{"formula": "LuNb5C6", "sg": "C2/m", "xc": "r2SCAN meta-GGA", "elastic shear modulus [GPa]": 205, "elastic modulus [GPa]": 495}
{"formula": "ScVCoB6", "sg": "#55", "xc": "r2SCAN meta-GGA", "elastic shear modulus [GPa]": 213, "elastic modulus [GPa]": 501}
{"formula": "LiBe2NOF6", "sg": "#152", "xc": "r²SCAN+D3", "elastic shear modulus [GPa]": 11, "elastic modulus [GPa]": 28}
{"formula": "hexagonal ReB2", "sg": "P63/mmc", "xc": "r2SCAN meta-GGA", "elastic shear modulus [GPa]": 292, "elastic modulus [GPa]": 686, "lab value": "shear modulus = 276 GPa (polycrystal, 300 K, resonant ultrasound spectroscopy), Young's modulus = 712 GPa"}
{"formula": "Ba4MgSnNb2O12", "sg": "#166", "xc": "r2SCAN meta-GGA", "elastic shear modulus [GPa]": 90, "elastic modulus [GPa]": 223}
{"formula": "MnTiVO4", "sg": "#91", "xc": "r²SCAN+U", "elastic shear modulus [GPa]": 50, "elastic modulus [GPa]": 135}
{"formula": "Zn4(NH2)4ClF3", "sg": "#8", "xc": "r2SCAN meta-GGA", "elastic shear modulus [GPa]": 4.9, "elastic modulus [GPa]": 12.6}
{"formula": "CsRb2Ag2GaSeS3", "sg": "#14", "xc": "r²SCAN+rVV10", "elastic shear modulus [GPa]": 6, "elastic modulus [GPa]": 16}
{"formula": "CuZnSe2", "sg": "#160", "xc": "DFT (PBEsol)", "elastic shear modulus [GPa]": 20, "elastic modulus [GPa]": 54}
{"formula": "Si8BC8P", "sg": "#156", "xc": "r²SCAN+rVV10", "elastic shear modulus [GPa]": 193, "elastic modulus [GPa]": 449}
{"formula": "ThFeCoSi2", "sg": "#119", "xc": "DFT (PBEsol)", "elastic shear modulus [GPa]": 106, "elastic modulus [GPa]": 264}
{"formula": "V2S5", "sg": "Fdd2", "xc": "r2SCAN meta-GGA", "elastic shear modulus [GPa]": 3, "elastic modulus [GPa]": 9}
{"formula": "Ba8Fe7GaSi4O28", "sg": "#1", "xc": "r²SCAN+U", "elastic shear modulus [GPa]": 32, "elastic modulus [GPa]": 84}
{"formula": "Y4SbTe3", "sg": "#164", "xc": "r2SCAN meta-GGA", "elastic shear modulus [GPa]": 35, "elastic modulus [GPa]": 89}
{"formula": "lithium niobite (LiNbO2)", "xc": "r2SCAN meta-GGA", "elastic shear modulus [GPa]": 111, "elastic modulus [GPa]": 273}
{"formula": "RaS", "sg": "#225", "xc": "r2SCAN meta-GGA", "elastic shear modulus [GPa]": 23, "elastic modulus [GPa]": 58}